DFT results

RbGeI3 (Pm-3m) / PBEsol / density: 4.473 g/cm³ / mean distance to the nearest neighbour: 3.166 Å / lattice constant a: 5.848 Å / mean distance from the Ge site to its 6 nearest neighbours: 2.924 Å [experimental value: a = 5.994 Å (diffraction)]
LuBiSc2O6 (P4/mmm) / LDA / density: 7.688 g/cm³ / mean distance to the nearest neighbour: 2.123 Å / lattice constant a: 3.945 Å / lattice constant c: 7.908 Å / mean distance from the Sc site to its 6 nearest neighbours: 1.976 Å
B2Al2N3P (Pmm2) / LDA / density: 3.306 g/cm³ / mean distance to the nearest neighbour: 1.727 Å / lattice constant a: 2.781 Å / lattice constant b: 2.969 Å / lattice constant c: 9.039 Å / mean distance from the B site to its 4 nearest neighbours: 1.718 Å
cubic InN, under biaxial strain of -1% in the (001) plane / PBEsol / density: 6.977 g/cm³ / mean distance to the nearest neighbour: 2.152 Å / shortest distance from In to its first shell of neighbours: 2.152 Å / longest distance from In to its first shell of neighbours: 2.152 Å / strain normal to the (001) plane: 1.336 % [experimental value: unstrained InN (cubic, F-43m): density = 6.97 g/cm³ (X-ray)]